In the lab, ZrO2 (P42/nmc) shows a = 3.599, c = 5.159 Å (powder X-ray diffraction) and a density of 6.078 g/cm³ (tetragonal, powder, X-ray density, XRD). Within DFT-LDA, ZrO2 [P42/nmc] is found to have a cell parameter a of 3.563 angstrom, a lattice constant c of 5.114 angstrom, a mass density of 6.304 g cm⁻³, a nearest-neighbor distance averaged over all atoms of 2.075 angstrom and a shortest interatomic distance of 2.075 angstrom.
Within DFT (r2SCAN), a Ga_Al center in B2 AlNi [Pm-3m] (1 of 16 replaced) is found to have a cell parameter a of 2.863 angstrom, an average of the 8 shortest interatomic distances from the doping site of 2.483 angstrom and a change in cell volume per atom of 0.128 %.
A P_C center in alpha-niobium hemicarbide [Pnma] (1 of 8 replaced) was studied in DFT (r2SCAN), where its cell parameter a equals 11.10 angstrom, its cell length b equals 3.133 angstrom, its lattice constant c equals 4.999 angstrom, its average of the 6 shortest interatomic distances from the doping site equals 2.353 angstrom and its change in cell volume per atom equals 3.011 %.
Experiment gives HfS2 (P-3m1) a = 3.622, c = 5.88 Å (C6). Within PBE+D3(BJ), 1T-hafnium(IV) sulfide [P-3m1] is found to have a cell parameter a of 3.607 angstrom and a lattice constant c of 5.758 angstrom.
A Mg_Al center (next to 3 As and 1 Sb) in ordered Ga0.4Al0.6As0.8Sb0.2 [Cm] (1 of 9 replaced) was studied in DFT (PBEsol), where its cell parameter a equals 7.077 angstrom, its cell length b equals 4.089 angstrom, its lattice constant c equals 16.99 angstrom, its average of the 4 shortest interatomic distances from the doping site equals 2.609 angstrom and its change in cell volume per atom equals 0.786 %.
Within PBE+D3(BJ), a Br_Se center (site 2 of 4) in ordered W0.5Mo0.5Se2 [P-3m1] (1 of 24 replaced) is found to have a cell parameter a of 3.278 angstrom, a lattice constant c of 25.54 angstrom, an average of the 3 shortest interatomic distances from the doping site of 2.616 angstrom and a change in cell volume per atom of 0.001 %.
A Ga_Si center in zinc silicon nitride [R3m] (1 of 7 replaced) was studied in DFT (PBEsol), where its cell parameter a equals 3.065 angstrom, its lattice constant c equals 15.56 angstrom, its mean distance between the dopant and the closest atom equals 1.841 angstrom and its change in cell volume per atom equals 0.887 %.
A F_O center (site 3 of 3) in Ir3O8Ru [Cmmm] (12.5% F substitution) was studied in DFT (PBE), where its cell parameter a equals 6.400 angstrom, its cell length b equals 6.551 angstrom, its lattice constant c equals 6.359 angstrom, its average of the 3 shortest interatomic distances from the doping site equals 2.112 angstrom and its change in cell volume per atom equals 2.413 %.
Ta7Nb [Im-3m] was studied in DFT (PBE), where its cell parameter a equals 6.636 angstrom.
Within DFT (PBEsol), Ti substituting for In (site 1 of 2) in Sc3In2GaN6 [P3m1] (1 in 6) is found to have a cell parameter a of 3.177 angstrom, a lattice constant c of 15.48 angstrom, an average of the 6 shortest interatomic distances from the doping site of 2.160 angstrom and a change in cell volume per atom of -0.830 %.
An Ag_Li center (site 5 of 6) in ordered K0.5Na0.5Li3PbO4 [P1] (1 of 12 replaced) was studied in DFT (r2SCAN), where its cell parameter a equals 5.886 angstrom, its cell length b equals 6.075 angstrom, its lattice constant c equals 6.846 angstrom, its average of the 4 shortest interatomic distances from the doping site equals 2.283 angstrom and its change in cell volume per atom equals 2.801 %.
A Bi_S center (site 6 of 6) in ordered W0.5Mo0.5S1.5Te0.5 [P3m1] (5.56% Bi substitution) was studied in PBE+D3(BJ), where its cell parameter a equals 3.234 angstrom, its lattice constant c equals 25.52 angstrom, its average of the 3 shortest interatomic distances from the doping site equals 2.866 angstrom and its change in cell volume per atom equals 1.774 %.